Calculated properties

Within PBE+D3(BJ), a 2D form of Mo₃Se₂S₄ (P1) (2-layer) (remark: doubtful) is found to have an ionization potential of 5.25 eV.
GaAlO₃(11-20) surface (R-3) (film thickness 7.4 Å) was studied in GGA-PBE, where its ionization potential equals 7.02 eV.
Within GGA-PBE, the (110) surface of zinc-blende GaP (F-43m) (5.8 Å film) is found to have an ionization potential of 5.41 eV. When the (110) surface of GaP (F-43m) is measured, the ionisation energy is 6.01 eV ((110) face).
ordered In₀.₅Ga₀.₅P(11-20) surface (P3m1) (film thickness 8.1 Å) was studied in GGA-PBE, where its ionization potential equals 5.43 eV.
Within GGA-PBE, monoclinic HfO₂(010) surface (film thickness 10.4 Å) is found to have an ionization potential of 3.69 eV.
Within PBE+D3(BJ), a 2D form of ordered InSe₀.₅S₀.₅ (P-3m1) (3-layer) (remark: doubtful) is found to have an ionization potential of 5.85 eV.
Within GGA-PBE, ordered Sc₀.₄In₀.₄Al₀.₂N(010) surface (Imm2) (film thickness 9.2 Å) is found to have an ionization potential of 4.17 eV.
The (010) facet of sinoite (Si₂N₂O) (film thickness 8.3 Å) was studied in LDA, where its ionization potential equals 6.83 eV.
A (110) film of AlAs (about 14 Å thick) was studied in PBEsol+D3(BJ), where its ionization potential equals 5.36 eV.
The (010) surface of AlBN2 (Cm) (6.8 Å film) was studied in GGA-PBEsol, where its ionization potential equals 4.65 eV.
Within GGA-PBE, rock-salt BaS(110) surface (film thickness 20.2 Å) is found to have an ionization potential of 3.80 eV. When BaS (cubic, Fm-3m) is measured, the ionisation energy is 4.9 eV (298 K, photoelectric threshold).
Within r²SCAN+D3(BJ), a 2D form of Ge₃H (H → Br in the outermost H layer) is found to have an ionization potential of 5.67 eV.
Within HSE06@PBE, Ga₃P₂As(110) surface (Cmc2₁) (film thickness 3.8 Å) is found to have an ionization potential of 6.15 eV.
Within GGA-PBE, zinc-blende ZnS(110) surface (F-43m) (film thickness 7.7 Å) is found to have an ionization potential of 6.09 eV. In the lab, the (110) surface of ZnS (F-43m) shows an ionisation energy of 7.5 eV ((110) face, photoemission).
ordered Ga₀.₅Al₀.₅Sb(11-20) surface (R3m) (film thickness 8.8 Å) was studied in PBE+D3(BJ), where its ionization potential equals 4.69 eV.
Within optB88-vdW, ordered Sn₀.₅Ge₀.₅Se₀.₅Te₀.₅(11-20) surface (R3m) (film thickness 8.5 Å) is found to have an ionization potential of 5.03 eV.